DFT results

DFT-PBE gives Ag$_2$VNbO$_6$ (space group #146) (remark: doubtful) a hole effective mass (harmonic mean over directions) of 2.302 mₑ.
SevenNet-l3i5 (machine-learned potential) predicts that MnCoP (space group #189) (remark: without LO-TO splitting) has a highest optical phonon frequency at Γ of 393 1/cm.
PET-OMat-S (machine-learned potential) gives forsterite (Mg$_2$SiO$_4$) (space group #62) an average volume per atom of 10.7 Å3/atom. Experiment gives Mg2SiO4 (Pnma) a volume of 10.37 Å³/atom (295 K, diffraction).
DFT-PBEsol gives ScTlMo$_2$O$_8$ (space group #164) (uniaxially strained by +2.4% along [0001]) a strain energy of 0.628 meV/atom and a uniaxial stress σ (positive in tension) of 0.697 GPa.
DFT-PBE predicts that PtCu$_2$ (space group #225) (remark: doubtful) has an average DOS within approximately ±0.2 eV of the Fermi level of 0.421 states/eV per atom and a mean magnitude of the group velocity on the Fermi surface of 3.037 10⁵ m/s.
PET-MAD-S 1.6 (machine-learned potential) predicts that hexagonal WSi$_2$ (+2% biaxial strain in (11-20), no Poisson relaxation) has a strain energy of 16.23 meV/atom and a mean in-plane stress (negative in compression) of 9.364 GPa.
r2SCAN+D3(BJ) gives LuAgSSe (space group #109) a computed direct band gap of 2.233 eV.
vdW-DF-C09 predicts that SnPbO$_2$ (space group #36) (+4.5% biaxial strain in (001), no Poisson relaxation) has a m$_e$* of 0.26 mₑ.
SevenNet-l3i5 (machine-learned potential) predicts that In$_2$ScAlO$_6$ (space group #123) has a frequency of the lowest Γ-point optical mode (negative values denote imaginary frequencies) of -272.3 1/cm.
DFT-PBEsol predicts that TiSi$_2$O$_6$ (space group #5) has a computed electronic band gap of 4.27 eV.
PET-OMAD-S+D3(BJ) (machine-learned potential) predicts that ordered Cd$_{0.4}$Zn$_{0.6}$Se$_{0.8}$Te$_{0.2}$ (space group #44) (+3% (001) biaxial strain) has a strain energy of 7.366 meV/atom and a mean in-plane stress (negative in compression) of 1.546 GPa.
DFT-PBEsol predicts that SrPbTi2O6 (space group I4mm) (-2.25% uniaxial strain along [001]) has an average volume per atom of 11.9 Å3/atom.